According to GAM, Na replacing Rb in PdKRbBr4 (Pmmm) (1 in 8) (remark: doubtful: it includes the strain energy of another functional's geometry) has a ΔE_sub of 0.8 eV.
According to rMS-RPBEl, Ti substituting for Sb in Na2BiSbTe4 (P2/m) (1 in 4) has a total spin moment ms of the cell of 1 μ_B and a maximum spin magnetic moment on a single atom of 0.938 μ_B.
At the PET-MAD-S 1.6 (machine-learned potential) level, As replacing P (next to 4 Al) in Al5GaN4P2 (P3m1) (1 in 8) shows a ΔE_sub of 0.7 eV.
According to SG4, Ga2FeY8(110) (C2/m) (14.3 Å film) (remark: doubtful: it includes the strain energy of another functional's geometry) has a surface energy per unit area of 1.1 J/m2.
According to HSE06, Te replacing Ge in tetragonal germanium(IV) oxide (1 in 16) has a calculated width of the largest electronic gap close to EF of 1.980 eV and a calculated E_gap (HOMO-LUMO) of 1.980 eV. When undoped GeO2 (rutile, P42/mnm) is measured, the band gap is 4.68 eV (10 K, optical absorption).
At the PBEsol level, GaIn3PAs3 (P3m1) shows a volume per atom of 26 Å³/atom.
At the PBEsol level, NiMgO3 (Pnma) shows an elastic Debye temperature θD of 711.0 K.
According to PBEsol, a neutral Fe-site vacancy in Al3Ir4Fe (P4/mmm) (32-atom cell, from the pure elements) has a ΔEf of 0.5 eV.